Simulation summary

Within hybrid DFT (HSE06), Ba4Hf3O10 (space group I4/mmm) is found to have a computed electronic band gap of 5.21 eV.
Within hybrid DFT (HSE06), Cu2MgS2Se2Si (space group C2) is found to have a computed electronic band gap of 2.53 eV.
Within hybrid DFT (HSE06), pyrite-type N2Sn is found to have a computed electronic band gap of 2.35 eV.
Within r2SCAN+U, CaF6Mo (space group R-3) is found to have a computed electronic band gap of 1.91 eV.
corundum-type Mg4O9Ta2 (space group P-3c1) (start: r²SCAN) was studied in GW (G₀W₀@r2SCAN), where its computed electronic band gap equals 6.94 eV.
ilmenite AgSbO3 (space group R-3) was studied in r2SCANh, where its computed electronic band gap equals 1.62 eV. In the lab, it shows a band gap of 2.5 eV (ilmenite, ceramic, 300 K, spectroscopic ellipsometry).
Within hybrid DFT (HSE06), BeCu2GeS4 (space group I-4) is found to have a computed electronic band gap of 2.35 eV.
AsBiGeZn (space group R3m) was studied in r2SCAN+rVV10, where its computed electronic band gap equals 0.00 eV.
Within HSE06+D3, Dy2GeI2 (space group R-3m) (remark: 4f levels left out) is found to have a computed electronic band gap of 0.38 eV.
Within an optimally tuned hybrid with spin-orbit coupling, BiCu3S3 (space group P212121) is found to have a computed electronic band gap of 1.39 eV. Measurements on it find an optical gap of 1.4 eV (direct forbidden Tauc fit, optical absorption).
Na2BaGeO4 (space group I-42m) was studied in hybrid DFT (HSE06), where its computed electronic band gap equals 5.30 eV.
CdCl4Sr (space group I41/a) was studied in hybrid DFT (HSE06), where its computed electronic band gap equals 5.38 eV.
Within hybrid DFT (HSE06), AgCuCdSiSe4 (space group I-4) is found to have a computed electronic band gap of 1.37 eV.
lithium monophosphide (space group P21/c) was studied in hybrid DFT (HSE06), where its computed electronic band gap equals 1.48 eV.
Within DD-RSH-CAM with spin-orbit coupling, Al3O6Y (space group C2/c) is found to have a computed electronic band gap of 8.04 eV.
Within r2SCANh, GaInSe3 (space group P61) is found to have a computed electronic band gap of 2.43 eV.
Within hybrid DFT (HSE06), CdBeTe2 (space group I-42d) is found to have a computed electronic band gap of 2.66 eV.
Ag2BeSnSe4 (space group I-4) was studied in r2SCAN+rVV10, where its computed electronic band gap equals 0.87 eV.
LaVN3 (space group P1) was studied in hybrid DFT (HSE06), where its computed electronic band gap equals 1.62 eV.
Within hybrid DFT (HSE06), LiSTl (space group P4/nmm) is found to have a computed electronic band gap of 1.51 eV.
Within GW (G₀W₀@r2SCAN), O3PdSr2 (space group Immm) (start: r²SCAN) is found to have a computed electronic band gap of 2.17 eV.
Within hybrid DFT (HSE06), Ge2SiP3 (space group C2/m) is found to have a computed electronic band gap of 1.25 eV.
Ba2Ga2O5 (space group Pbca) was studied in hybrid DFT (HSE06), where its computed electronic band gap equals 4.82 eV.
BeS4Zn3 (space group I-42m) was studied in evGW0, where its computed electronic band gap equals 4.61 eV.
Within hybrid DFT (HSE06), BCa2FN2 (space group Pnma) is found to have a computed electronic band gap of 4.13 eV.
Within hybrid DFT (HSE06), Ca2N4SrW (space group Pbca) is found to have a computed electronic band gap of 3.71 eV.
yttrium diselenide (space group C2/m) was studied in DFT (r2SCAN), where its computed electronic band gap equals 1.28 eV.
Within hybrid DFT (HSE06), Ba2O (space group R-3m) (no spin) is found to have a computed electronic band gap of 0.00 eV.
Within hybrid DFT (HSE06), AgAlHg2Te4 (space group I-4) is found to have a computed electronic band gap of 0.92 eV.
BeHg3Se4 (space group I-42m) was studied in evGW0, where its computed electronic band gap equals 0.81 eV.
Within r2SCAN+rVV10, Nb4WSe10 (space group R3m) is found to have a computed electronic band gap of 0.00 eV.
Within DFT (r2SCAN), GeO6SrTe (space group P312) is found to have a computed electronic band gap of 4.00 eV.